Computed values

Within HSE06, TiV₂SiC₄ (No. 156) (on the lattice of TiMo2SiC4) (remark: without LO-TO splitting) is found to have a top zone-centre optical mode of 693 cm⁻¹.
wurtzite GaN (+2.25% shear strain between [1-100] and [11-20]) was studied in HSE06, where its calculated E_gap equals 3.1 eV. In experiments on unstrained GaN (P63mc), the band gap is 3.39 eV (bulk).
Within vdW-DF2, Pb3Nb2O8 (R-3m) is found to have an average electron effective mass of 1.80 mₑ.
In₂Al₂N₃As (No. 35) (at 3 GPa) was studied in r2SCAN, where its unit-cell edge length a equals 6.785 Å, its unit-cell edge length b equals 7.134 Å, its c equals 4.980 Å, its ρ equals 5.518 g/cc, its avg. NN distance rNN equals 2.043 Å and its smallest first-neighbour distance of nitrogen equals 1.904 Å.
HfS₃ (No. 11) was studied in HSE06+D3 (remark: without LO-TO splitting), where its top zone-centre optical mode equals 554 cm⁻¹. Experiment gives it a highest zone-centre phonon of 524 cm⁻¹ (monoclinic P2_1/m, single crystal, 300 K, Raman).
Within PBEsol+D3(BJ), CsBeCl₃ (No. 36) is found to have an average electron effective mass of 0.43 mₑ.
Within PBE0, ordered Mg₀.₂₅Cd₀.₂₅Hg₀.₅Se (No. 121) (-0.8% uniaxial strain along [100]) is found to have a calculated E_gap of 1.7 eV.
Within HSE06, HfPbO₄ (No. 47) (on the lattice of HfSnO4) is found to have a calculated E_gap of 2.5 eV.
GaAlBAs₃ (No. 156) was studied in SevenNet-0 (machine-learned potential), where its formation energy from the elements equals -0.1 eV atom⁻¹.
ordered CuIn₀.₅Al₀.₅Se₂ (No. 82) (+0.75% biaxial strain in the (001) plane) was studied in DD-PBE0, where its calculated minimum direct band gap equals 1.149 eV.
Within HSE06, Mg3ZnO4 (P-6m2) (+0.75% biaxial strain in the (0001) plane) is found to have a calculated minimum direct band gap of 4.390 eV.
Within PBEsol, Pb₄MgSe₂Te₃ (No. 160) is found to have a formation energy from the elements of -0.5 eV atom⁻¹.
Within rMS-RPBEl, TaZnAl (No. 129) is found to have a density of states within about 0.2 eV of the Fermi energy of 0.484 states/eV per atom.
Within PET-OMAD-S (machine-learned potential), Be₃ZnSe₄ (No. 215) (at 12 GPa) is found to have a volume of 16 Å³ per atom.
Within r2SCAN+SOC, Hf₂TiN₂ (No. 166) (remark: doubtful: the average over energy may be far from the value at the Fermi level itself, and can even change the other way) is found to have a density of states within about 0.2 eV of the Fermi energy of 0.389 states/eV per atom.
Within r2SCAN, AlN (No. 160) (-0.8% uniaxial strain along [0001]) is found to have a volume of 10 Å³ per atom. As measured, unstrained AlN (P63mc) has a volume of 10.43 Å³/atom (diffraction).
Within r2SCAN, NiCN₂ (No. 187) is found to have a calculated E_gap of 1.2 eV.
Within PBEsol, La₂AsS (No. 123) (remark: without LO-TO splitting) is found to have a top zone-centre optical mode of 225 cm⁻¹.
Within r2SCAN+rVV10, Pb₃O₄ (No. 14) is found to have an average bond length from Pb to its 3 closest atoms of 2.192 Å.
Within PBEsol, RbLiZnSe₂ (No. 119) is found to have a direction-averaged n(0) of 2.296.
InSb₃STe₃Se₂ (No. 8) was studied in PET-OMAD-S+D3(BJ) (machine-learned potential), where its GH equals 20.59 GPa, its Hill-averaged Young's modulus equals 54.04 GPa, its largest normal-mode wavenumber at the simulation cell's Brillouin-zone center equals 197.2 cm⁻¹, its formation energy referenced to the Cm phases of InSb₃STe₅ and InSb₃SSe₅ equals -9.704 meV/atom and its Poisson's ratio (Voigt–Reuss–Hill average) equals 0.312.
NiCu2In4 (R-3m) was studied in HSE06 (remark: without LO-TO splitting), where its top zone-centre optical mode equals 226 cm⁻¹.
Within HSE06, GeBi4Te7 (P-3m1) (-2.4% uniaxial strain along [11-20], other dimensions held) is found to have a calculated minimum direct band gap of 0.860 eV. Experiment gives unstrained GeBi4Te7 (P-3m1) a band gap of 0.22 eV (0 K, intrinsic conductivity against temperature).
Na3Tl2InO6 (C2/m) was studied in r2SCAN+D3(BJ)-ATM, where its calculated minimum direct band gap equals 1.518 eV.